DFT results

Compound, Symmetry, System, Method, Remark, Result, observed
V5Au, "P2/m, No. 10", -, GGA-PBEsol, doubtful: it relaxed to a cell whose proportions differ from the given one's by over 8%, bulk elastic modulus 203 GPa, -
Ag2GeS2Te, Imm2, "(100) surface, 8.3 Å film", HISS, -, electron affinity χ 4.09 eV, -
Fe8Zn (100), "I4/mmm, No. 139", slab thickness = 8.4 Å, PBEsol+DMFT, -, max. long-lived d moment (PM state) 2.674 μ_B; largest equal-time local magnetic moment of any d shell 2.850 μ_B, -
8H-SiC, -, -, DD-RSH-CAM, -, computed width of the largest electronic gap close to E_F 2.972 eV; computed E_gap (HOMO-LUMO) 2.972 eV, "band gap 2.8 eV (8-layer polytype, optical)"
TiNb3Ga2 (010), "Cmmm, No. 65", slab thickness = 13.0 Å, vdW-DF2, -, workfunction 4.55 eV, -
Sr3Pd4Sb4, "Pmmm, No. 47", "neutral antimony-on-palladium antisite (site 2 of 3), 33 atoms per supercell, pure elements as reference", GGA-PBEsol, -, defect formation enthalpy ΔH_f 1.30 eV, -
In6GaBi2, C2/m, "(001) surface, 7.9 Å film", HISS, doubtful: it includes the strain energy of another functional's geometry, E_surf 0.31 J m-2, -
Au6InSb, "P-6m2, No. 187", -, MS1, -, electronic DOS in a window of about ±0.4 eV centered on the Fermi energy 0.309 states/eV per atom, -
LiScPb2O6, R3, -, SevenNet-0 (machine-learned potential), -, elastic constant C44 42.18 GPa; Poisson's ratio from the Hill-averaged bulk and shear moduli 0.293, -
B2 WMo, -, "neutral molybdenum monovacancy, 32-atom cell, Mo-rich growth conditions", PET-MAD-S 1.6 (machine-learned potential), -, defect formation enthalpy ΔH_f 3.37 eV, -
Sc4As3S, "Cmmm, No. 65", "neutral sulfur monovacancy, 32-atom simulation cell", r²SCAN, -, electronic DOS in a window of about ±0.4 eV centered on the Fermi energy 0.281 states/eV per atom, -
BeCdSn4Zn2Te8, P-1, -, vdW-DF2, doubtful: it includes the strain energy of another functional's geometry, ΔH_f -0.03 eV/atom, -
Sr4NiO6, "R-3c, No. 167", "neutral strontium monovacancy (6-fold site), 44-atom simulation cell", rVV10+U, -, total magnetic moment per cell 2 μ_B; largest atomic spin magnetic moment 0.336 μ_B, -
BaSrCa2Sb2O (100), "I4mm, No. 107", slab thickness = 7.2 Å, r2SCAN+rVV10, -, computed band-gap energy 0.00 eV, -
Y2Fe3Al (10-10), "P63/mmc, No. 194", slab thickness = 8.9 Å, HSE, -, computed band-gap energy 0.00 eV, -
Sc2CrIr5B2, "P4/mbm, No. 127", "gallium-on-boron substitution, substituted fraction x = 1/8", PET-OMat-S (machine-learned potential), -, ΔE_sub 1.46 eV, -